DFT results

Formula & Space group & Case & Functional & Mean atomic volume [Å^3/atom] & experiment \\
\hline
CGe3 & P3m1 & - & rev-vdW-DF2 & 17.9 & - \\
tin monoxide & Pmn2_1 & -0.5% uniaxial strain parallel to [001] & PBE+D3(BJ) & 18.5 & unstrained SnO (P4/nmm): volume = 18.13 Å³/atom (296 K, diffraction) \\
Al2C2Sc2Sn & R3m & - & DFT-r2SCAN & 17.4 & - \\
Ba2MnVO6 & Pmm2 & -1.5% biaxial strain in the (001) plane & DFT-PBEsol & 11.8 & - \\
ZrRu2 intermetallic & P6_3/mmc & pressurized to 4.5 GPa & SevenNet-l3i5 (machine-learned potential) & 16.4 & ZrRu2 (P63/mmc) at ambient pressure: volume = 16.23 Å³/atom (diffraction) \\
CaGe2MgSi2 & R3m & -4.5% uniaxial strain parallel to [1-100] & DFT-PBEsol & 20.6 & - \\
smithsonite (zinc carbonate) & - & pressurized to 10 GPa & MACE-MPA-0 (machine-learned potential) & 9.1 & ZnCO3 (R-3c) at ambient pressure: volume = 9.39 Å³/atom (diffraction) \\
HfMn6Sn6 intermetallic & P6/mmm & - & CHGNet 0.3.0 (machine-learned potential) & 17.4 & - \\
PtPd intermetallic & Imma & - & DFT-r2SCAN & 15.1 & - \\
B2Te5 & I4/m & - & DFT-PBEsol & 25.4 & - \\
berlinite (AlPO4) & P3121 & +1.5% uniaxial strain along [11-20] & DFT-PBEsol & 13.3 & unstrained AlPO4 (P3121): volume = 12.86 Å³/atom (diffraction) \\
AsGaInP & P3m1 & +2.25% uniaxial strain parallel to [0001] & DFT-PBE & 25.5 & - \\
indium gallium antimonide InGa2Sb3 & Imm2 & - & rev-vdW-DF2 & 32.2 & - \\
hcp titanium & - & (0001)-plane biaxial strain: -2.4% & EAM (force field) & 17.3 & unstrained Ti (P63/mmc): volume = 17.64 Å³/atom (diffraction) \\
Sr2Sn2As3Cl3 & Cm & -2.25% biaxial strain in the (100) plane & rev-vdW-DF2 & 27.0 & - \\
high quartz (silica) & - & - & DFT-PBEsol & 13.7 & volume = 13.23 Å³/atom (diffraction) \\